First-principles data

ordered HgS0.5Se0.5 [#9]; PET-OMat-S+D3(BJ) (machine-learned potential); arithmetic mean of the Voigt and Reuss shear moduli 12.89 GPa; polycrystalline Young's modulus (Hill) 35.58 GPa; maximum phonon frequency at Γ (simulation cell) 261.8 cm^-1; ΔE relative to the Pmc21 configuration 2.029 meV atom⁻¹; VRH Poisson's ratio 0.380; polycrystalline longitudinal sound velocity 2.948 km s⁻¹
wurtzite CdSe [P63mc]; revPBE+D3(BJ); arithmetic mean of the Voigt and Reuss shear moduli 10.09 GPa; polycrystalline Young's modulus (Hill) 28.43 GPa; elastic constant C11 65.62 GPa; elastic constant C12 49.17 GPa; elastic constant C13 40.90 GPa; vs expt.: shear modulus 15.29 GPa (polycrystal, 295 K, from pulse-echo speeds of sound), Young's modulus 42 GPa, C11 74.1 GPa, C12 45.2 GPa (hexagonal, single crystal, constant electric field), C13 39.3 GPa (hexagonal, single crystal, constant electric field)